First-principles data

Q: What does GW (G0W0 from PBEsol) give for cubic AgF6InRb2 [No. 225]?
A: The theoretical band gap is 4.37 eV.

In the lab, unstrained ZnS (zincblende, F-43m) shows a band gap of 3.8 eV (direct).
Task: estimate the GW (G0W0 from PBEsol) result for zinc-blende ZnS [F-43m] (-1% uniaxial strain along [111]).
Answer: theoretical smallest direct gap 3.302 eV

Q: What does PBEsol give for tetragonal CoSn2 [No. 140] ((001)-plane biaxial strain: -1.5%)?
A: The lowest optical phonon at the zone centre (negative if imaginary) is 105.6 cm⁻¹.

Q: What does r2SCAN give for cubic O3SrV (at 12 gigapascals)?
A: The density of states within about 0.2 eV of the Fermi level is 0.293 states/eV per atom and the spin polarisation near the Fermi level is 64.75 %.

Task: estimate the PBEsol result for tetragonal Al2IrPt [No. 123] ((001)-plane biaxial strain: +2%).
Answer: theoretical band gap 0.00 eV

Task: estimate the PBEsol result for a sheet of WSSe.
Answer: theoretical smallest direct gap 1.831 eV

Task: estimate the revPBE result for A15 Nb3Pb (remark: doubtful: the average over energy may be far from the value at the Fermi level itself, and can even change the other way).
Answer: density of states within about 0.2 eV of the Fermi level 1.414 states/eV per atom

In experiments on O3PbTi (P4mm), the volume is 12.63 Å³/atom (diffraction).
Q: What does revTPSS give for cubic O3PbTi [No. 221]?
A: The volume is 12.3 Å³ per atom.

Q: What does PBE give for NbVN2 [P3m1]?
A: The density of states within about 0.2 eV of the Fermi level is 0.555 states/eV per atom, the mean Fermi velocity is 2.633 10⁵ m/s, the Drude plasma energy (mean over directions) is 3.129 eV, the Drude plasma energy (in the basal plane) is 3.111 eV, the Drude plasma energy (along c) is 3.165 eV and the resistivity times mean free path, ρλ (mean over directions) is 15.49 10⁻¹⁶ Ω m².

Task: estimate the SevenNet-l3i5 (machine-learned potential) result for monoclinic C2MoReS2 [No. 10].
Answer: energy of formation 0.45 eV per atom

Task: estimate the LDA result for AlGa3O6 [Cm].
Answer: volume 10.0 Å³ per atom

Q: What does PET-OMat-S (machine-learned potential) give for Co4HfZrSi4 [Cmmm]?
A: The shear modulus (Hill average) is 98.71 GPa and the Young's modulus (Hill average) is 250.3 GPa.

Q: What does LDA (VWN) give for tetragonal LaO4Ta [No. 115]?
A: The theoretical band gap is 1.92 eV.

Q: What does SevenNet-0 (machine-learned potential) give for Fe5Co2Pd2Pt [Amm2] (remark: without LO-TO splitting)?
A: The top optical phonon is 303 cm⁻¹.

Q: What does mBJ give for In2AlN3 [C2/m]?
A: The theoretical band gap is 1.65 eV.

Task: estimate the PET-OMat-S (machine-learned potential) result for Sn2Si4CGe5 [P3m1].
Answer: lowest optical phonon at the zone centre (negative if imaginary) 34.82 cm⁻¹

Q: What does MS2 give for a 2D sheet of Bi2Br2GeZr?
A: The work function is 4.39 eV.

Q: What does r2SCAN give for orthorhombic Ge2PbTe3 [No. 71]?
A: The theoretical band gap is 0.56 eV.

Task: estimate the LDA result for tetragonal AgCrF3 [No. 140] (ferromagnetic order).
Answer: density of states within about 0.2 eV of the Fermi level 0.268 states/eV per atom, spin polarisation near the Fermi level 77.32 % and largest spin moment on one atom 3.690 μB

Q: What does HSE06@PBE give for Mo4S7Se [P3m1] (at 2 GPa)?
A: The theoretical smallest direct gap is 1.965 eV.

Task: estimate the HSE06 result for half-Heusler BiNiY ((001)-plane biaxial strain: +3%, cell clamped out of plane).
Answer: theoretical smallest direct gap 0.839 eV

Task: estimate the MACE-MPA-0 (machine-learned potential) result for Cd5S3Se2 [R3m].
Answer: volume 27.8 Å³ per atom

Q: What does r2SCAN+rVV10 give for monoclinic Br2Mn [No. 12]?
A: The volume is 26.5 Å³ per atom.

Task: estimate the PBEsol result for trigonal AlN2Y [No. 156].
Answer: theoretical smallest direct gap 2.546 eV